DFT results

At the PET-OMat-S (machine-learned potential) level, Be<sub>4</sub>CdS<sub>4</sub>Te (space group R3m) shows an elastic stiffness constant C<sub>44</sub> of 14.56 GPa, a Poisson's ratio ν<sub>H</sub> in the Hill approximation of 0.286, a v<sub>L</sub> (polycrystal) of 5.088 km/s, a polycrystalline shear wave velocity of 2.784 km/s and a Debye characteristic temperature from elastic data of 352.6 K.
According to PET-OMAD-S (machine-learned potential), Sn<sub>2</sub>CdSSe<sub>2</sub> (space group P3m1) has an elastic stiffness constant C<sub>44</sub> of 29.10 GPa, a Poisson's ratio ν<sub>H</sub> in the Hill approximation of 0.342, a v<sub>L</sub> (polycrystal) of 3.755 km/s, a polycrystalline shear wave velocity of 1.839 km/s and a Debye characteristic temperature from elastic data of 213.1 K.
According to MACE-MPA-0 (machine-learned potential), Al<sub>3</sub>YO<sub>6</sub> (space group R3) has an elastic stiffness constant C<sub>44</sub> of 88.57 GPa, a Poisson's ratio ν<sub>H</sub> in the Hill approximation of 0.276, a v<sub>L</sub> (polycrystal) of 8.384 km/s, a polycrystalline shear wave velocity of 4.663 km/s and a Debye characteristic temperature from elastic data of 720.1 K.
At the MACE-MPA-0 (machine-learned potential) level, NbMoN2 (space group P63/mmc) shows an elastic stiffness constant C<sub>44</sub> of 147.6 GPa.
According to PET-OMat-S (machine-learned potential), Rb2LiInCl6 (space group P4/mmm) (on the lattice of Cs2LiInCl6) has an elastic stiffness constant C<sub>44</sub> of 1.04 GPa.
According to PBEsol+SOC, half-Heusler MgCuBi (space group F-43m) has an elastic stiffness constant C<sub>44</sub> of 32.72 GPa, a Poisson's ratio ν<sub>H</sub> in the Hill approximation of 0.294, a v<sub>L</sub> (polycrystal) of 3.617 km/s, a polycrystalline shear wave velocity of 1.955 km/s and a Debye characteristic temperature from elastic data of 234.3 K.
According to PET-OMAD-S (machine-learned potential), Al3NPAs (space group P3m1) has an elastic stiffness constant C<sub>44</sub> of 36.22 GPa, a Poisson's ratio ν<sub>H</sub> in the Hill approximation of 0.323, a H<sub>V</sub> (empirical estimate) of 5.491 GPa, a v<sub>L</sub> (polycrystal) of 6.623 km/s, a polycrystalline shear wave velocity of 3.386 km/s and a Debye characteristic temperature from elastic data of 434.8 K.
According to DFT-PBEsol, ordered In<sub>0.5</sub>Ga<sub>0.25</sub>Al<sub>0.25</sub>Sb (space group R3m) has an elastic stiffness constant C<sub>44</sub> of 21.26 GPa, a Poisson's ratio ν<sub>H</sub> in the Hill approximation of 0.284, a H<sub>V</sub> (empirical estimate) of 3.575 GPa, a v<sub>L</sub> (polycrystal) of 3.842 km/s, a polycrystalline shear wave velocity of 2.111 km/s and a Debye characteristic temperature from elastic data of 221.2 K.
At the PET-OMat-S (machine-learned potential) level, BiGaCu<sub>6</sub> (space group P-6m2) shows an elastic stiffness constant C<sub>44</sub> of 43.54 GPa.
At the PET-MAD-S 1.6 (machine-learned potential) level, Zr<sub>5</sub>CN<sub>4</sub> (space group R-3m) shows an elastic stiffness constant C<sub>44</sub> of 168.7 GPa, a Poisson's ratio ν<sub>H</sub> in the Hill approximation of 0.228, a v<sub>L</sub> (polycrystal) of 7.566 km/s, a polycrystalline shear wave velocity of 4.493 km/s and a Debye characteristic temperature from elastic data of 640.8 K.
Measurements on NbC (Fm-3m) find a C44 of 150 GPa (rock salt, single crystal), a Poisson's ratio of 0.22 (experiment of Brown et al. 1966) and a Debye temperature of 740 K (NaCl type, from elastic constants). According to DFT-r2SCAN, rock-salt niobium carbide (space group Fm-3m) has an elastic stiffness constant C<sub>44</sub> of 184.1 GPa, a Poisson's ratio ν<sub>H</sub> in the Hill approximation of 0.218, a v<sub>L</sub> (polycrystal) of 8.811 km/s, a polycrystalline shear wave velocity of 5.289 km/s and a Debye characteristic temperature from elastic data of 777.5 K.
At the PET-OMAD-S (machine-learned potential) level, WMoAl10 (space group P312) shows an elastic stiffness constant C<sub>44</sub> of 102.8 GPa.
At the PET-OMat-S+D3(BJ) (machine-learned potential) level, ordered GaP<sub>0.5</sub>As<sub>0.5</sub> (space group R3m) (on the lattice of In2PAs) shows an elastic stiffness constant C<sub>44</sub> of 30.92 GPa, a Poisson's ratio ν<sub>H</sub> in the Hill approximation of -0.038, a v<sub>L</sub> (polycrystal) of 4.085 km/s, a polycrystalline shear wave velocity of 2.941 km/s and a Debye characteristic temperature from elastic data of 315.4 K.
At the GFN1-xTB (tight binding) level, Ga<sub>3</sub>As<sub>2</sub>P (space group P3m1) (on the lattice of In3As2P) shows an elastic stiffness constant C<sub>44</sub> of 22.75 GPa, a Poisson's ratio ν<sub>H</sub> in the Hill approximation of 0.155, a v<sub>L</sub> (polycrystal) of 3.876 km/s, a polycrystalline shear wave velocity of 2.476 km/s and a Debye characteristic temperature from elastic data of 268.3 K.
At the PET-OMAD-S+D3(BJ) (machine-learned potential) level, ordered In<sub>0.125</sub>Ga<sub>0.625</sub>Al<sub>0.25</sub>S (space group P3m1) shows an elastic stiffness constant C<sub>44</sub> of 13.53 GPa and a Poisson's ratio ν<sub>H</sub> in the Hill approximation of 0.264.
According to MACE-MPA-0 (machine-learned potential), SnMgSTe (space group P4/mmm) has an elastic stiffness constant C<sub>44</sub> of 15.38 GPa, a Poisson's ratio ν<sub>H</sub> in the Hill approximation of 0.284, a v<sub>L</sub> (polycrystal) of 4.012 km/s, a polycrystalline shear wave velocity of 2.205 km/s and a Debye characteristic temperature from elastic data of 246.9 K.
According to PET-OMat-S (machine-learned potential), Ni<sub>2</sub>Ba<sub>2</sub>OS<sub>2</sub>F<sub>2</sub> (space group I4/mmm) has an elastic stiffness constant C<sub>44</sub> of 37.42 GPa.
According to MACE-MPA-0+D3(BJ) (machine-learned potential), AlGa<sub>2</sub>ScO<sub>6</sub> (space group R3) has an elastic stiffness constant C<sub>44</sub> of 82.07 GPa, a Poisson's ratio ν<sub>H</sub> in the Hill approximation of 0.299, a v<sub>L</sub> (polycrystal) of 7.809 km/s, a polycrystalline shear wave velocity of 4.179 km/s and a Debye characteristic temperature from elastic data of 646.8 K.
At the PET-OMAD-S (machine-learned potential) level, rhombohedral perovskite cesium germanium chloride (on the lattice of CsGeBr3) shows an elastic stiffness constant C<sub>44</sub> of 6.25 GPa, a Poisson's ratio ν<sub>H</sub> in the Hill approximation of 0.132, a v<sub>L</sub> (polycrystal) of 1.905 km/s, a polycrystalline shear wave velocity of 1.240 km/s and a Debye characteristic temperature from elastic data of 125.5 K.
At the PET-OMat-S (machine-learned potential) level, CuRuTaTi (space group P4mm) shows an elastic stiffness constant C<sub>44</sub> of 77.74 GPa, a Poisson's ratio ν<sub>H</sub> in the Hill approximation of 0.334, a v<sub>L</sub> (polycrystal) of 5.101 km/s, a polycrystalline shear wave velocity of 2.548 km/s and a Debye characteristic temperature from elastic data of 344.9 K.
At the SevenNet-0 (machine-learned potential) level, EuNb2O6 (space group P4/mmm) shows an elastic stiffness constant C<sub>44</sub> of 15.89 GPa and a Poisson's ratio ν<sub>H</sub> in the Hill approximation of 0.368.
At the PET-MAD-S 1.6 (machine-learned potential) level, MgZn2SeTe2 (space group P3m1) shows an elastic stiffness constant C<sub>44</sub> of 18.68 GPa, a Poisson's ratio ν<sub>H</sub> in the Hill approximation of 0.292, a v<sub>L</sub> (polycrystal) of 3.886 km/s, a polycrystalline shear wave velocity of 2.105 km/s and a Debye characteristic temperature from elastic data of 230.2 K.
At the PET-OMAD-S (machine-learned potential) level, Al<sub>2</sub>GaPAs<sub>2</sub> (space group I-4m2) shows an elastic stiffness constant C<sub>44</sub> of 50.15 GPa, a Poisson's ratio ν<sub>H</sub> in the Hill approximation of 0.272, a H<sub>V</sub> (empirical estimate) of 5.767 GPa, a v<sub>L</sub> (polycrystal) of 5.641 km/s, a polycrystalline shear wave velocity of 3.156 km/s and a Debye characteristic temperature from elastic data of 373.4 K.
In the lab, Cu (Fm-3m) shows a C44 of 75.5 GPa (fcc, single crystal, 298 K), a Poisson's ratio of 0.34 (fcc, 298 K), a longitudinal speed of sound of 5 km/s (298 K), a transverse speed of sound of 2325 m/s (298 K, annealed) and a Debye temperature of 340 K (approximate). At the DFT-PBEsol level, Cu (copper) (space group Fm-3m) shows an elastic stiffness constant C<sub>44</sub> of 91.70 GPa, a Poisson's ratio ν<sub>H</sub> in the Hill approximation of 0.341, a v<sub>L</sub> (polycrystal) of 5.110 km/s, a polycrystalline shear wave velocity of 2.512 km/s and a Debye characteristic temperature from elastic data of 373.6 K.
According to MACE-MPA-0 (machine-learned potential), HfTa<sub>2</sub>N<sub>3</sub> (space group P-6) has an elastic stiffness constant C<sub>44</sub> of 98.09 GPa, a Poisson's ratio ν<sub>H</sub> in the Hill approximation of 0.340, a v<sub>L</sub> (polycrystal) of 5.274 km/s, a polycrystalline shear wave velocity of 2.598 km/s and a Debye characteristic temperature from elastic data of 382.8 K.
According to MACE-MPA-0 (machine-learned potential), VTa<sub>2</sub>N<sub>3</sub> (space group P-6) has an elastic stiffness constant C<sub>44</sub> of 76.59 GPa, a Poisson's ratio ν<sub>H</sub> in the Hill approximation of 0.372, a v<sub>L</sub> (polycrystal) of 5.281 km/s, a polycrystalline shear wave velocity of 2.385 km/s and a Debye characteristic temperature from elastic data of 365.8 K.
According to PET-OMat-S (machine-learned potential), AlGa<sub>2</sub>P<sub>2</sub>Sb (space group P3m1) has an elastic stiffness constant C<sub>44</sub> of 32.08 GPa, a Poisson's ratio ν<sub>H</sub> in the Hill approximation of 0.253, a H<sub>V</sub> (empirical estimate) of 5.548 GPa, a v<sub>L</sub> (polycrystal) of 5.204 km/s, a polycrystalline shear wave velocity of 2.994 km/s and a Debye characteristic temperature from elastic data of 344.9 K.
At the PET-MAD-S 1.6 (machine-learned potential) level, PbSi5C6 (space group P3m1) shows an elastic stiffness constant C<sub>44</sub> of 110.7 GPa.
At the PET-OMAD-S (machine-learned potential) level, GaAlN2 (space group R3m) shows an elastic stiffness constant C<sub>44</sub> of 92.81 GPa, a Poisson's ratio ν<sub>H</sub> in the Hill approximation of 0.260, a H<sub>V</sub> (empirical estimate) of 16.20 GPa, a v<sub>L</sub> (polycrystal) of 8.363 km/s, a polycrystalline shear wave velocity of 4.761 km/s and a Debye characteristic temperature from elastic data of 709.8 K.
According to MACE-MPA-0 (machine-learned potential), ReLa<sub>2</sub>O<sub>5</sub> (space group P4/n) has an elastic stiffness constant C<sub>44</sub> of 51.82 GPa, a Poisson's ratio ν<sub>H</sub> in the Hill approximation of 0.328, a v<sub>L</sub> (polycrystal) of 5.150 km/s, a polycrystalline shear wave velocity of 2.604 km/s and a Debye characteristic temperature from elastic data of 352.9 K.
At the PET-MAD-S 1.6 (machine-learned potential) level, Nb<sub>2</sub>V<sub>3</sub>C<sub>5</sub> (space group I4/mmm) shows an elastic stiffness constant C<sub>44</sub> of 109.2 GPa, a Poisson's ratio ν<sub>H</sub> in the Hill approximation of 0.251, a v<sub>L</sub> (polycrystal) of 8.268 km/s, a polycrystalline shear wave velocity of 4.768 km/s and a Debye characteristic temperature from elastic data of 730.1 K.
According to Stillinger-Weber (force field), Zn5S4Se (space group R3m) has an elastic stiffness constant C<sub>44</sub> of 25.35 GPa, a Poisson's ratio ν<sub>H</sub> in the Hill approximation of 0.353, a v<sub>L</sub> (polycrystal) of 5.237 km/s, a polycrystalline shear wave velocity of 2.499 km/s and a Debye characteristic temperature from elastic data of 306.1 K.